| crystal | symmetry | case | observed | functional | V/N [Å^3/atom] |
|---|---|---|---|---|---|
| cubic perovskite lead titanium oxide | - | 10 GPa | PbTiO3 (P4mm) at ambient pressure: volume = 12.62 Å³/atom (298 K, diffraction) | PET-OMat-S+D3(BJ) (machine-learned potential) | 12 |
| La3Co3Sb4 | I-43d | - | - | DFT-PBE | 23 |
| NbSi3C4 | P-4m2 | - | - | GFN1-xTB (tight binding) | 12 |
| Ta3Hf | No. 65 | uniaxial strain ∥ [001]: +1.5% | - | DFT-PBEsol | 19 |
| ZrHfSe4 | No. 166 | - | - | DFT-PBEsol | 21 |
| InAu | No. 8 | - | - | DFT-PBEsol | 21 |
| HfCe2O6 | No. 164 | - | - | BLYP+U | 13 |
| MoTiN2 | No. 164 | - | - | DFT (LDA) | 9 |